La2FeIr4Si3 (space group #115) / PBEsol (remark: not the ground state) / heat of formation: -0.88 eV atom⁻¹
Rb2Pb2PAs (space group P3m1) / r2SCAN / incompressibility: 24 GPa
Rn (space group Fm-3m), started as fcc / HSE06+D3 / unit cell dimension a: 6.747 Å / D_calc: 4.801 g/cm^3 / mean nearest-neighbour (NN) spacing: 4.771 Å / minimum nearest-neighbour distance for Rn: 4.771 Å
Pt7Cu (space group Fm-3m), +2% biaxial strain in the (001) plane / GFN1-xTB (tight binding) / volume per atom: 16.9 Å3/atom [experiment: unstrained Pt7Cu (Fm-3m): volume = 14.77 Å³/atom (diffraction)]